Calculated properties

Task: estimate the HSE03 result for Hf1 O6 Pb2 Ti1 (space group #225).
Answer: theoretical band gap 3.4 eV

Q: What does PBE give for Al9 Ca1 Pt2 (space group #191) (+1% biaxial strain in the (0001) plane)?
A: The theoretical band gap is 0.0 eV.

Q: What does SCAN give for O6 Sn2 Ti1 Zr1 (space group #99)?
A: The theoretical band gap is 1.3 eV.

Task: estimate the LDA result for Re1 S1 Te1 (space group #160) (at 2 GPa).
Answer: theoretical band gap 0.0 eV

Task: estimate the revPBE result for ZrSiGe2 (space group P-4m2).
Answer: theoretical band gap 0.0 eV

Q: What does B3LYP give for cubic K2TeCl6 (space group Fm-3m) (at 2 GPa)?
A: The theoretical band gap is 3.4 eV.

Task: estimate the HSE06 result for In3GaN4 (space group Cm) (+1.2% biaxial strain in the (001) plane).
Answer: theoretical band gap 0.8 eV

Q: What does LDA give for Cs2Pb2Br5I (space group Cmmm)?
A: The theoretical band gap is 1.3 eV.

Q: What does PBE give for Nb1 O4 Y1 (space group #13) (started as P2/c)?
A: The theoretical band gap is 3.4 eV.
As measured, Nb1 O4 Y1 (C2/c) has an optical gap of 4.3 eV (luminescence excitation spectrum).

Task: estimate the PBE result for a sheet of GeBiGaTe4.
Answer: theoretical band gap 0.0 eV

Q: What does HSE06 give for O2 Se1 Sn1 Ti1 (space group #25) (at 20 GPa)?
A: The theoretical band gap is 0.0 eV.

Q: What does PBEsol give for Al1 Li1 O6 Sn2 (space group #146) (+2.4% biaxial strain in the (0001) plane)?
A: The theoretical band gap is 2.2 eV.

Q: What does PBE0@PBE give for Ba1 Ca1 O6 Sn2 (space group #123) (-2.4% biaxial strain in the (001) plane)?
A: The theoretical band gap is 4.6 eV.

Task: estimate the GW (G0W0@PBEsol) result for Li1 S2 Sb1 (space group #166) (+2% uniaxial strain along [11-20]).
Answer: theoretical band gap 1.4 eV

Q: What does LDA give for In1 Te1 (space group #160) (remark: doubtful: the gap is so narrow that the bands may be crossed or inverted)?
A: The theoretical band gap is 0.1 eV.
Experimentally, In1 Te1 (tetragonal TlSe-type, I4/mcm) has a band gap of 0.4 eV (77 K, scanning tunnelling spectroscopy).

Q: What does HSE06@PBE give for Ag1 Nb1 S3 (space group #161)?
A: The theoretical band gap is 1.1 eV.